Calculated properties

| Crystal | Space group | System | lab value | Method | Remark | E_form [eV per atom] |
|---|---|---|---|---|---|---|
| Ca3Al2Si3O12 | Ia-3d | - | formation enthalpy = -6640 kJ/mol (grossular, 298 K) | PBE+D3 | - | -3.12 |
| Tl2Te | C2/c | - | formation enthalpy = -80.3 kJ/mol (298 K) | BEEF-vdW, with its ensemble's spread | - | -0.33 |
| layered caesium antimony iodide | - | - | - | r²SCAN | - | -1.04 |
| villiaumite (sodium fluoride) | - | - | formation enthalpy = -576.6 kJ/mol (villiaumite) | OFR2 | - | -2.69 |
| monoclinic lithium azide | C2/m, monoclinic | - | formation enthalpy = 10.8 kJ/mol (298 K) | r2SCANh | - | -0.13 |
| spinel cadmium selenochromite | - | - | - | optB88-vdW | - | -0.57 |
| hexagonal ScOs₂ | P6₃/mmc, hexagonal | - | - | BLYP | - | -0.50 |
| Fe2P-type Pt₂Ge | - | based on the r2SCAN crystal structure | - | RPA | - | -0.37 |
| Sc2Co | I4/mcm | - | formation enthalpy = -80.2 kJ/mol (give or take 0.02, by direct synthesis calorimetry) | PBE+D3 | - | -0.27 |
| FeBr2 | P-3m1 | - | formation enthalpy = -58.7 kcal/mol | vdW-DF-cx | - | -0.41 |
| monoclinic K₂CuIn₃Se₆ | C2/c, monoclinic | - | - | revPBE+D3 | it relaxed far from the starting structure | -0.70 |
| spessartine (Mn₃Al₂Si₃O₁₂) | - | - | formation enthalpy = -5695 kJ/mol (polycrystal) | r²SCAN | - | -2.80 |